DFT results

Within vdW-DF3-opt2, Sn2K2S5 (No. 15) is found to have a mean atomic volume of 26.1 Å³ per atom.
Within vdW-DF2, hexagonal CrH (P63/mmc) is found to have a mean atomic volume of 7.1 Å³ per atom.
Within DFT (PBEsol), SbSeI (No. 62) is found to have a mean atomic volume of 30.8 Å³ per atom. Measurements on it find a volume of 31.15 Å³/atom (diffraction).
xenotime ErPO4 was studied in hybrid DFT (HSE06), where its mean atomic volume equals 11.7 Å³ per atom. When it is measured, the volume is 11.73 Å³/atom (diffraction).
matlockite-type SrClF was studied in r2SCANh, where its mean atomic volume equals 19.7 Å³ per atom. In experiments on SrClF (P4/nmm), the volume is 19.74 Å³/atom (diffraction).
Within BEEF-vdW, Nd2Te3 (No. 62) is found to have a mean atomic volume of 33.6 Å³ per atom. In experiments on it, the volume is 31.72 Å³/atom (153 K, diffraction).
rocksalt InTe was studied in HSE06+D3, where its mean atomic volume equals 28.4 Å³ per atom. When it is measured, the volume is 29.22 Å³/atom (diffraction).
Tm2CdS4 (Fd-3m) was studied in optB88-vdW, where its mean atomic volume equals 24.7 Å³ per atom.
NaBO2 (No. 167) was studied in vdW-DF2, where its mean atomic volume equals 11.3 Å³ per atom. Measurements on it find a volume of 11.08 Å³/atom (diffraction).
Within revTPSS, Cr5Si3 (I4/mcm) is found to have a mean atomic volume of 11.5 Å³ per atom. As measured, it has a volume of 12.18 Å³/atom (diffraction).
Within vdW-DF-cx, A15 Mo3Si (Pm-3n) is found to have a mean atomic volume of 14.5 Å³ per atom. Experimentally, it has a volume of 14.58 Å³/atom (diffraction).
MgS (F-43m) was studied in r2SCAN+D3, where its mean atomic volume equals 22.4 Å³ per atom. In experiments on MgS (Fm-3m), the volume is 17.61 Å³/atom (diffraction).
bismuthinite (Bi2S3) (No. 62) was studied in BEEF-vdW, where its mean atomic volume equals 27.4 Å³ per atom. Measurements on it find a volume of 25.11 Å³/atom (diffraction).
Within optB86b-vdW, BiPbO2Cl (No. 63) is found to have a mean atomic volume of 19.6 Å³ per atom. In experiments on it, the volume is 19.49 Å³/atom (diffraction).
SrO2 (No. 139) was studied in DFT (PBEsol), where its mean atomic volume equals 13.6 Å³ per atom. As measured, it has a volume of 13.76 Å³/atom (diffraction).
K2EuGeSe5 (P21/c) was studied in r2SCAN+D4, where its mean atomic volume equals 28.7 Å³ per atom. When K2EuGeSe5 (P21/c) is measured, the volume is 29.22 Å³/atom (167 K, diffraction).
Within BEEF-vdW, FeSi-type GaPd is found to have a mean atomic volume of 15.7 Å³ per atom. When it is measured, the volume is 14.68 Å³/atom (295 K, diffraction).
Within PBE0, Zn2In2S5 (R3m) is found to have a mean atomic volume of 22.2 Å³ per atom. Experimentally, it has a volume of 22.00 Å³/atom (diffraction).
Within PBE0, Bi2I4O13 (No. 19) is found to have a mean atomic volume of 16.2 Å³ per atom. As measured, Bi2I4O13 (P212121) has a volume of 15.62 Å³/atom (163 K, diffraction).
Within RPBE, V6BaO11 (No. 194) is found to have a mean atomic volume of 11.2 Å³ per atom.
Fe2SrAs2 (No. 139) was studied in r2SCAN+D3, where its mean atomic volume equals 19.5 Å³ per atom. As measured, it has a volume of 19.04 Å³/atom (diffraction).
ZnCaOS (No. 186) was studied in revPBE, where its mean atomic volume equals 18.2 Å³ per atom.
scheelite-type HfGeO4 was studied in r2SCAN0, where its mean atomic volume equals 10.2 Å³ per atom. In experiments on it, the volume is 10.34 Å³/atom (diffraction).
gamma-InSe was studied in rVV10, where its mean atomic volume equals 30.8 Å³ per atom.
Within DFT-LDA, CaC2 (No. 139) is found to have a mean atomic volume of 14.8 Å³ per atom. As measured, CaC2 (P-1) has a volume of 16.32 Å³/atom (diffraction).
Within PBE+D3, PtTe (R-3m) is found to have a mean atomic volume of 22.4 Å³ per atom. Experiment gives it a volume of 22.65 Å³/atom (diffraction).
Within MACE-MPA-0 (a learned potential that was trained on PBE), at its own relaxed structure and not DFT's, D022 Al3Nb is found to have a mean atomic volume of 15.5 Å³ per atom.
Within r2SCAN-L, cubic AlN (No. 216) is found to have a mean atomic volume of 10.4 Å³ per atom. As measured, AlN (P63mc) has a volume of 10.43 Å³/atom (diffraction).
Within r2SCAN+D3, NbAgO3 (No. 57) is found to have a mean atomic volume of 12.1 Å³ per atom. Measurements on NbAgO3 (Pbcm) find a volume of 12.15 Å³/atom (292 K, diffraction).
Within OFR2, shandite Sn2Co3S2 is found to have a mean atomic volume of 15.2 Å³ per atom. As measured, Sn2Co3S2 (R-3m) has a volume of 15.54 Å³/atom (diffraction).
Within DFT (PBEsol), CuLa3O2S3 (No. 62) is found to have a mean atomic volume of 18.6 Å³ per atom. Experimentally, it has a volume of 19.20 Å³/atom (diffraction).
Within rev-vdW-DF2, fcc Pt is found to have a mean atomic volume of 15.4 Å³ per atom. Experiment gives Pt (Fm-3m) a volume of 15.08 Å³/atom (diffraction).